Computed values

PBE0 gives In$_{2}$AlSb$_{3}$ in P3m1, #156 (+1% uniaxial strain along [11-20]) a calculated band gap of 1.69 eV.

PBE+D3(BJ) predicts that BiF$_{5}$ in I4/m, #87 has a static dielectric constant of 6.8.

GLLB-SC predicts that GaAl$_{2}$As$_{3}$ in Imm2, #44 has a calculated smallest direct gap of 2.563 eV.

DFT (PBEsol) predicts that InGa$_{2}$AsSb$_{2}$ in I-4m2, #119 (on the lattice of InGa2PSb2) has a mean distance to the nearest neighbour of 2.574 Å and a mean distance from the As site to its 4 nearest neighbours of 2.498 Å.

DFT (PBEsol) predicts that PdRhCo4Pt2 in P2/m has a formation energy of 0.03 eV/atom.

When unstrained NaGa4 (I4/mmm) is measured, a = 4.226, c = 11.263 Å. DFT (PBEsol) predicts that NaGa$_{4}$ in I4/mmm, #139 (-2.4% biaxial strain in the (001) plane) has a lattice constant a of 4.101 Å, a density of 5.243 g/cm³, a shortest distance from Na to its first shell of neighbours of 3.156 Å and a strain normal to the (001) plane of 1.055 %.

DFT (PBE) predicts that Pb$_{2}$ZrNbO$_{6}$ in P4mm, #99 has a formation energy of -2.21 eV/atom.

Stillinger-Weber (force field) predicts that Zn3SSeTe in P3m1 has a bulk modulus of 91 GPa.